formula  space group  system  functional  remark  result  experiment
Ba2Al4AsP3  P21  -0.5% uniaxial strain along [100]  HSE06  doubtful: the k-points may have missed a band edge, or a crossing of bands  computed band gap 1.6 eV  -
ordered KIn<sub>0.5</sub>Ga<sub>0.5</sub>Se<sub>2</sub>  I-42m, no. 121  -  PBEsol  -  elastic constant C13 9.35 GPa; elastic constant C33 80.61 GPa; elastic constant C44 11.27 GPa; Poisson's ratio (Hill average) 0.253; longitudinal speed of sound in a polycrystal 3.128 km/s; transverse speed of sound in a polycrystal 1.800 km/s  -
molybdenum disulphide (MoS<sub>2</sub>)  -  two-dimensional crystal, keeping the MoSe<sub>2</sub> lattice  PBEsol  -  ionization potential 5.8 eV  -
CaTi<sub>2</sub>SnO<sub>6</sub>  P4/mmm, no. 123  -  MACE-MPA-0 (machine-learned potential)  -  elastic constant C44 84.55 GPa  -
GeTeO4  Cmmm  -  PBEsol  -  volume 12 Å³/atom  -
cementite (iron carbide)  Pnma, no. 62  -2% strain applied along the [001] axis  LDA  -  density of states within about 0.4 eV of the Fermi level 0.800 states/eV per atom; spin polarisation near the Fermi level -26.11 %; largest spin moment on one atom 2.087 μB  -
CaCo2CO  Fmmm  -  PBE  -  density of states within about 0.2 eV of the Fermi level 0.483 states/eV per atom  -
CuPt-ordered Ga<sub>0.5</sub>Al<sub>0.5</sub>As  -  +1.5% strain applied along the [0001] axis  PBEsol  -  electron effective mass 0.06 m_e  -
CoCu  P-6m2, no. 187  -0.8% (11-20) biaxial strain  r2SCAN  -  density of states within about 0.2 eV of the Fermi level 0.589 states/eV per atom; mean Fermi velocity 4.883 10⁵ m/s; spin polarisation near the Fermi level -54.10 %; largest spin moment on one atom 1.927 μB  -
TiWO4  I-4m2  -0.75% biaxial strain in the (001) plane  r2SCAN  -  density of states within about 0.2 eV of the Fermi level 0.284 states/eV per atom; energy relative to the unstrained cell 2.886 meV/atom; mean in-plane stress, positive in tension -5.847 GPa  -
Li2Mg3As2Se  P4/mmm  -  PET-OMAD-S (machine-learned potential)  -  elastic constant C44 20.97 GPa  -
ordered Zr<sub>0.5</sub>Ti<sub>0.5</sub>N  P4/mmm, no. 123  -  MACE-MPA-0 (machine-learned potential)  -  shear modulus (Hill average) 124.9 GPa; Young's modulus (Hill average) 321.9 GPa; elastic constant C11 417.3 GPa; elastic constant C12 206.7 GPa; elastic constant C13 140.0 GPa; elastic constant C33 480.2 GPa  -
HfSnO<sub>4</sub>  Cmmm, no. 65  under biaxial strain of +3% in the (001) plane, other dimensions fixed  PBEsol  -  mean distance to the nearest neighbour 2.095 Å; shortest distance from Sn to its first shell of neighbours 2.104 Å; longest distance from Sn to its first shell of neighbours 2.148 Å  -
orthorhombic bismuth niobate  -  -  PBE  -  computed band gap 3.0 eV  band gap 3.08 eV (powder, diffuse reflectance)
Ba<sub>3</sub>La<sub>2</sub>Bi<sub>3</sub>  P-4m2, no. 115  -  PBE  -  density of states within about 0.2 eV of the Fermi level 1.222 states/eV per atom  -
HfSiC<sub>2</sub>  P3m1, no. 156  -  r2SCAN  without LO-TO splitting  highest zone-center phonon 868 cm-1  -
Ba2ZrTiO6  Pmm2  -2.25% biaxial strain in the (001) plane  PBE  -  electron effective mass 0.73 m_e  -
ScGaSb<sub>2</sub>  P3m1, no. 156  -  PET-OMAD-S+D3(BJ) (machine-learned potential)  without LO-TO splitting  highest zone-center phonon 272 cm-1  -
Al<sub>5</sub>GaAs<sub>4</sub>Sb<sub>2</sub>  P1, no. 1  +2% (100) biaxial strain  PBE  doubtful  hole mass (harmonic mean over directions) 0.150 m_e  -
NiCu<sub>2</sub>Al  R3m, no. 160  -  MACE-MPA-0 (machine-learned potential)  -  shear modulus (Hill average) 52.05 GPa; Young's modulus (Hill average) 138.2 GPa; elastic constant C11 208.6 GPa; elastic constant C12 92.98 GPa; elastic constant C13 86.42 GPa; elastic constant C33 258.2 GPa  -
PbGeCSi  P3m1  -  PET-OMAD-S (machine-learned potential)  -  formation energy 0.7 eV/atom  -
BaLaGaO<sub>4</sub>  I4mm, no. 107  -  r2SCAN  -  electron effective mass 0.62 m_e  -
ordered Hf<sub>0.5</sub>Zr<sub>0.5</sub>NbO<sub>4</sub>  P-4m2, no. 115  -1.5% (001) biaxial strain  WC  doubtful  density of states within about 0.4 eV of the Fermi level 0.528 states/eV per atom  -
NiCu<sub>3</sub>  Pmmm, no. 47  -1.2% (001) biaxial strain  PBE  doubtful  density of states within about 0.2 eV of the Fermi level 0.513 states/eV per atom  -
Heusler Rh<sub>2</sub>CuSn  -  +1.2% (001) biaxial strain  r2SCAN  -  computed band gap 0.0 eV  -
sodium arsenide (Na<sub>3</sub>As)  Fm-3m, no. 225  -1% strain applied along the [110] axis  HSE06@PBE  -  computed band gap 0.9 eV  -
silver bismuth selenide (AgBiSe<sub>2</sub>)  I4<sub>1</sub>/amd, no. 141  -  PBEsol  -  volume 24 Å³/atom  AgBiSe2 (R-3m): volume 24.77 Å³/atom (diffraction)
ordered In<sub>0.5</sub>Ga<sub>0.5</sub>P  Cm, no. 8  P = 1.5 GPa  r2SCAN  -  hole mass (harmonic mean over directions) 0.217 m_e  -
La1 N2 Sc1  P4/mmm, No. 123  lattice fixed to that of LaLuN₂  LDA  -  mean distance to the nearest neighbour 2.485 Å; mean distance from the Sc site to its 6 nearest neighbours 2.486 Å  -
Pb<sub>6</sub>SeTe<sub>5</sub>  C2/m, no. 12  under biaxial strain of +2.4% in the (100) plane, other dimensions fixed  GLLB-SC  -  electron effective mass 0.17 m_e  -
Sc2Ge2Te5  P-3m1  -  LDA  -  hole mass (harmonic mean over directions) 0.639 m_e  -
TaVWN<sub>3</sub>  Amm2, no. 38  P = 1.5 GPa  optB86b-vdW  -  density of states within about 0.2 eV of the Fermi level 0.415 states/eV per atom  -